Simulation summary

Compound, Space group, Case, Method, Remark, Result, measured
AlIn5Sb3As3, "P3m1, no. 156", -, DFT-r2SCAN, without LO-TO splitting, highest optical phonon frequency at Γ 318 1/cm, -
CaAgBi, P63mc, at 2 GPa, DFT-r2SCAN, -, cell parameter a 4.801 Å; c lattice constant 7.699 Å; volumetric mass density 7.713 g cm⁻³; nearest-neighbor distance averaged over all atoms 2.956 Å; distance from bismuth to the closest atom in its first coordination shell 2.878 Å; maximum distance from Bi to its first-shell neighbors 3.531 Å, "CaAgBi (P63mc) at ambient pressure: a = 4.802, c = 7.826 Å (powder XRD)"
SrHOF, P63mc, +4.5% shear strain between [1-100] and [11-20], HSE06+BSE, -, binding energy Eb of the lowest-energy direct exciton 1.220 eV; spectral position of the lowest-energy bright exciton 5.374 eV; index of refraction n at a wavelength of 589 nm accounting for electron-hole attraction 1.655, -
KAsSe3, "Immm, no. 71", with the lattice vectors of KAsS3, DFT-PBEsol, -, "near-Fermi-level density of states (DOS, window half-width ≈ 0.2 eV) 0.209 states/eV per atom", -